Simulation summary

Compound & Space group & System & Functional & Remark & Result & lab value \\
\hline
TaWGe$_2$Si$_2$ (010) & Amm2, orthorhombic & thickness t = 4.6 Å & PBE & doubtful: it includes the strain energy of another functional's geometry & specific surface energy 1.73 J m-2 & - \\
NbNiSi (101) & P4$_2$/mmc, tetragonal & thickness t = 13.2 Å & AM05 & doubtful: it includes the strain energy of another functional's geometry & specific surface energy 1.78 J m-2 & - \\
Ag (0001) & R$\bar{3}$m, rhombohedral & thickness t = 21.0 Å & PBEsol & - & mean NN distance 2.856 Å; geometric slab thickness excluding atomic radii 18.63 Å; shortest interatomic distance 2.852 Å & - \\
Mg2SiGeO6 & R3 & - & LDA & - & theoretical bandgap 4.94 eV & - \\
wurtzite GaP & P6$_3$mc, hexagonal & - & PBE & - & volume per atom 20.8 A^3/atom & GaP (F-43m): volume = 20.24 Å³/atom (diffraction) \\
hexagonal Li3P & P63/mmc & (10-10) surface, 7.3 Å film & HSE06 & - & electron affinity (EA) 3.05 eV & - \\
Ni & - & - & MEAM (force field) & - & longitudinal sound speed in the polycrystalline material 5.912 km s⁻¹; speed of sound (shear waves, polycrystal) 3.229 km s⁻¹; Θ$_D$ (elastic) 483.4 K & longitudinal speed of sound = 5.6 km/s (approximate), transverse speed of sound = 2.96 km/s (293 K, isotropic solid), Debye temperature = 375 K (coarse-grained) \\
CoSO & P3m1, trigonal & sheet, layer number N = 1 & LDA & doubtful & E$_{vac}$ − E$_F$ 5.41 eV & - \\
Ge (110) & - & 12.1-Å-thick slab passivated with hydrogen & PBE+D3(BJ) & - & ionisation energy 4.34 eV & - \\
TaWN$_2$ (11$\bar{2}$0) & P3m1, trigonal & thickness t = 7.6 Å & PBEsol & - & E$_{vac}$ − E$_F$ 3.96 eV & - \\
W$_2$NiCuAl$_4$ & P4/mmm, tetragonal & Nb$_{\mathrm{W}}$ (next to 8 Al and 4 Cu), doped with 25% niobium & PBE & - & density of states within about 0.4 eV of the Fermi energy 0.737 states/eV per atom & - \\
SrCd (110) & Pm$\bar{3}$m, cubic & thickness t = 16.9 Å & LDA (VWN) & doubtful: it includes the strain energy of another functional's geometry & specific surface energy 0.65 J m-2 & - \\